{"compound": "Au2Al2SSe3", "space_group": "C2", "method": "HLE17", "calculated band-gap energy [eV]": 2.36}
{"compound": "ordered RaSr0.5Ca0.5Br4", "space_group": "C2/m, #12", "method": "optB86b-vdW", "cell volume per atom [Å³/atom]": 35.6}
{"compound": "La3Zn2Ga", "space_group": "P4/mmm", "method": "WC", "N(E) within ~0.4 eV of E_F [states/eV per atom]": 0.944}
{"compound": "ordered Ga0.25Al0.75P0.5Sb0.5", "space_group": "P-4m2, #115", "method": "PBEsol", "m_h* (harmonic average over directions) [mₑ]": 0.208, "G_VRH [GPa]": 36.17, "E_Hill [GPa]": 92.11, "elastic constant C11 [GPa]": 125.8, "elastic constant C12 [GPa]": 30.19}
{"compound": "AuYSi", "space_group": "P6_3mc, #186", "experiment": "volume 20.03 Å³/atom (diffraction)", "method": "MACE-MPA-0 (machine-learned potential)", "cell volume per atom [Å³/atom]": 20.6}
{"compound": "HgPbSeTe", "space_group": "P3m1, #156", "method": "TASK", "remark": "doubtful: so small a gap may close between the k-points", "calculated band-gap energy [eV]": 0.04}
{"compound": "ordered Cd0.4Zn0.6S0.2Se0.8", "space_group": "R3m, #160", "system": "-3% biaxial strain in the (11-20) plane", "method": "HSE06", "calculated direct gap E_g,dir [eV]": 1.842, "energy relative to the unstrained structure [meV/atom]": 14.47, "half-trace of the in-plane stress tensor (compression negative) [GPa]": -3.122}
{"compound": "ZnAu2Ti", "space_group": "P4/mmm, #123", "method": "PBEsol", "formation energy per atom [eV atom⁻¹]": -0.36}
{"compound": "CoFe2Mn", "space_group": "R-3m, #166", "method": "HSE06", "formation energy per atom [eV atom⁻¹]": 0.04}
{"compound": "Tl2SrP2", "space_group": "C2/m, #12", "method": "PET-MAD-S 1.6 (machine-learned potential)", "cell volume per atom [Å³/atom]": 27.9}
{"compound": "CaRh3Ga2", "space_group": "P6/mmm", "system": "on the lattice of LaRh3Ga2", "method": "r²SCAN+SOC", "remark": "doubtful", "N(E) within ~0.2 eV of E_F [states/eV per atom]": 0.506}
{"compound": "AlGaZnSeS2Te", "space_group": "P1, #1", "method": "PET-OMat-S+D3(BJ) (machine-learned potential)", "cell volume per atom [Å³/atom]": 23.7}
{"compound": "stannite SnHgCu2Se4", "system": "+0.5% uniaxial strain along [110]", "method": "PBEsol", "remark": "without LO-TO splitting", "highest-frequency Γ mode without LO–TO splitting [1/cm]": 223}
{"compound": "Bi6Ga5In", "space_group": "P3m1, #156", "system": "at 4 GPa", "method": "PBEsol", "remark": "without LO-TO splitting", "highest-frequency Γ mode without LO–TO splitting [1/cm]": 203}
{"compound": "VSn2Se6", "space_group": "R-3", "method": "rVV10", "remark": "not the ground state; doubtful", "lowest q = 0 optical phonon frequency ν_opt (minus sign if imaginary) [1/cm]": -78.23}
{"compound": "Sn2CaBr6", "space_group": "R-3m, #166", "method": "SOGGA", "m_h* (harmonic average over directions) [mₑ]": 1.966}
{"compound": "InPd2Gd", "space_group": "Fm-3m, #225", "system": "+2% biaxial strain in the (001) plane", "method": "r2SCAN", "remark": "without LO-TO splitting", "highest-frequency Γ mode without LO–TO splitting [1/cm]": 145}
{"compound": "ZnSc2La", "space_group": "P4/mmm, #123", "method": "optB88-vdW", "remark": "doubtful", "average Fermi velocity [10⁵ m/s]": 2.568}
{"compound": "Ag3Pd5", "space_group": "Cmmm, #65", "method": "SCAN", "N(E) within ~0.2 eV of E_F [states/eV per atom]": 0.769}
{"compound": "NiAlP", "space_group": "P6_3/mmc, #194", "system": "on the lattice of MgNiP", "method": "PBEsol", "magnetic moment per atom [μB/atom]": 0.00}
{"compound": "Pt3CoSi8", "space_group": "Pm-3m, #221", "method": "LDA", "lowest q = 0 optical phonon frequency ν_opt (minus sign if imaginary) [1/cm]": 99.64}
{"compound": "SnLiRbCl6", "space_group": "P312, #149", "system": "-0.8% biaxial strain in the (0001) plane", "method": "HSE06", "(0001) out-of-plane strain [%]": 0.792}
{"compound": "Si3CSn2", "space_group": "Imm2, #44", "system": "+1.5% biaxial strain in the (100) plane", "method": "PBEsol", "remark": "without LO-TO splitting", "highest-frequency Γ mode without LO–TO splitting [1/cm]": 497}
{"compound": "VMo3Ta2C3", "space_group": "P3m1, #156", "method": "PBEsol", "remark": "without LO-TO splitting", "highest-frequency Γ mode without LO–TO splitting [1/cm]": 674}
{"compound": "PtHgCl6", "space_group": "C2/m, #12", "system": "+3% uniaxial strain along [001]", "method": "HSE06+D3", "longest center-to-vertex distance in the Hg coordination polyhedron [angstrom]": 2.990, "mean lateral strain ε_lat [%]": -0.873}
{"compound": "Cd2Hg2Se3Te", "space_group": "Pm", "method": "PBEsol", "incompressibility [GPa]": 48}
{"compound": "anatase (titanium(IV) oxide)", "experiment": "smallest direct gap 3.5 eV (anatase)", "method": "PBEsol+U", "calculated direct gap E_g,dir [eV]": 2.774}
{"compound": "Al5N2P2Sb", "space_group": "R3m, #160", "system": "+0.75% uniaxial strain along [11-20]", "method": "r2SCAN", "cell volume per atom [Å³/atom]": 17.4}
{"compound": "WNb3", "space_group": "Pm-3n, #223", "system": "+1.12% shear strain between [001] and [110]", "method": "r2SCAN", "remark": "without LO-TO splitting", "highest-frequency Γ mode without LO–TO splitting [1/cm]": 252}
{"compound": "Cu2SiO3", "space_group": "Cmc2_1, #36", "system": "+0.8% biaxial strain in the (100) plane", "method": "PET-MAD-S 1.6+D3(BJ) (machine-learned potential)", "cell volume per atom [Å³/atom]": 12.5}
{"compound": "TiBaN2", "space_group": "P4/nmm, #129", "system": "on the lattice of BaHfN2", "method": "HSE06", "calculated direct gap E_g,dir [eV]": 2.086}
{"compound": "Bi2SrBa2", "space_group": "P-3m1, #164", "method": "RPA@r²SCAN", "formation energy per atom [eV atom⁻¹]": -1.06}